Task: estimate the MACE-MPA-0+D3(BJ) (machine-learned potential) result for C2H8N2 in P2_1/c (P = 2 GPa).
Answer: volume per atom 7.3 Å³ per atom
In the lab, C2H8N2 (P21/c) at ambient pressure shows a volume of 7.19 Å³/atom (296 K, diffraction).

Task: estimate the DFT-PBEsol result for Rb2I3Br in C2/m.
Answer: volume per atom 54.7 Å³ per atom

Q: What does r2SCAN+D3(BJ) give for ReTa2Te3S3 in Cm?
A: The volume per atom is 22.9 Å³ per atom.

Task: estimate the DFT-PBEsol result for Ga2Sc in Cmcm.
Answer: volume per atom 17.9 Å³ per atom
In experiments on Ga2Sc (Imma), the volume is 18.06 Å³/atom (diffraction).

Task: estimate the DFT-r2SCAN result for NaCl-type HgO (P = 8 GPa).
Answer: volume per atom 13.8 Å³ per atom
When HgO (Imm2) at ambient pressure is measured, the volume is 16.13 Å³/atom (diffraction).

Q: What does DFT-r2SCAN give for Ga2HgZnBa in Imm2?
A: The volume per atom is 23.6 Å³ per atom.

Task: estimate the DFT-r2SCAN result for MgPbMn2Te4 in R3m (remark: not the ground state).
Answer: volume per atom 35.9 Å³ per atom

Q: What does r2SCAN+rVV10 give for C2H2N6O4 in P2_1/c (P = 2 GPa)?
A: The volume per atom is 9.7 Å³ per atom.
When C2H2N6O4 (P21/c) at ambient pressure is measured, the volume is 11.47 Å³/atom (293 K, diffraction).